stishovite (SiO2) (space group P42/mnm), (110) surface, 11.9 Å film
functional: HSE06@PBE
ionization energy: 9.33 eV
expt.: SiO2 (amorphous): ionisation energy = 9.4 eV

Pr (space group P6₃/mmc)
functional: r²SCAN+rVV10
remark: doubtful
cell volume per atom: 36.9 Å³/atom
expt.: Pr (Fm-3m): volume = 34.37 Å³/atom (diffraction)

SnSi₇C₆Ge₂ (space group Pm), neutral point defect V_C (site 5 of 6), supercell of 32 atoms
functional: r2SCAN meta-GGA
mean radial displacement of the defect's first coordination shell (positive outward): -0.266 Å
greatest distance moved by any host atom: 1.341 Å

RhCuAl₄ (space group I422), point defect Sn_Al, site fraction 1/16
functional: SevenNet-l3i5 (machine-learned potential)
substitution energy E_sub: 0.59 eV

InF3 (space group R-3c), Zn substituting for In, 1 in 8
functional: PBEsol+D3
M_tot per cell: 1 μB
largest on-site spin moment: 0.186 μB

Hf₂ZrSe₆ (space group C2/m)
functional: PBE+D3(BJ)
average spacing between neighboring layers: 6.069 Å

VW2Ge3Si3 (space group Cm), Al substituting for Si (next to 2 Ge, 3 Si, 2 V and 3 W), 1 in 9
functional: DFT (PBEsol)
cell parameter a: 12.57 Å
lattice constant b: 3.238 Å
c-axis lattice parameter: 8.031 Å
doped-site bond distance d_avg, averaged over the 10 nearest neighbours: 2.657 Å
volumetric strain based on volume per atom: 0.674 %

TiMo₂ (space group Fmmm), (010) surface, 11.4 Å slab
functional: DFT (PBE)
work function: 4.51 eV